Computed values

Within DFT-r2SCAN, Pd4SiSb [Pnma, no. 62] is found to have a shear modulus of 34 GPa and a Young's modulus of 95 GPa.

NaK3H4 [Pm-3m, no. 221] was studied in DFT-r2SCAN, where its shear modulus equals 13 GPa and its Young's modulus equals 30 GPa.

GaY7Lu8O24 [P-3m1, no. 164] was studied in DFT-r2SCAN, where its shear modulus equals 61 GPa and its Young's modulus equals 162 GPa.

Cd4CsAs3 [P4/mmm, no. 123] was studied in r²SCAN+rVV10, where its shear modulus equals 18 GPa and its Young's modulus equals 46 GPa.

Within DFT-r2SCAN, AlGaMn [P4/nmm, no. 129] is found to have a shear modulus of 53 GPa and a Young's modulus of 137 GPa.

Pt2Sc5Sb [I4/mcm, no. 140] was studied in DFT-r2SCAN, where its shear modulus equals 24 GPa and its Young's modulus equals 67 GPa.

Within DFT-r2SCAN, Ti2CaO5 [Pbam, no. 55] is found to have a shear modulus of 69 GPa and a Young's modulus of 179 GPa.

Within DFT-r2SCAN, Zr2HfC2 [C2/m, no. 12] is found to have a shear modulus of 114 GPa and a Young's modulus of 279 GPa.

Experimentally, ZnP2 (P43212) has a shear modulus of 39.3 GPa (by ultrasound, on a single crystal). Within r²SCAN+rVV10, beta-ZnP2 [P21/c] is found to have a shear modulus of 47 GPa and a Young's modulus of 117 GPa.

Within r²SCAN+rVV10, Al3Ba4Si5 [P-6m2, no. 187] is found to have a shear modulus of 39 GPa and a Young's modulus of 93 GPa.

Within DFT-r2SCAN, kingstonite (Rh3S4) is found to have a shear modulus of 80 GPa and a Young's modulus of 206 GPa.

Within DFT-r2SCAN, In7YN8 [Cm, no. 8] is found to have a shear modulus of 50 GPa and a Young's modulus of 134 GPa.

Ti2HfO [Cmmm, no. 65] was studied in DFT-r2SCAN, where its shear modulus equals 108 GPa and its Young's modulus equals 264 GPa.

Rh7Fe [Fm-3m, no. 225] was studied in DFT-r2SCAN, where its shear modulus equals 147 GPa and its Young's modulus equals 371 GPa.

AlNb4C2 [P63/mmc, no. 194] was studied in DFT-PBEsol, where its shear modulus equals 110 GPa and its Young's modulus equals 280 GPa.

Ga2SrTe2Se2 [Cccm, no. 66] was studied in r²SCAN+rVV10, where its shear modulus equals 19 GPa and its Young's modulus equals 47 GPa.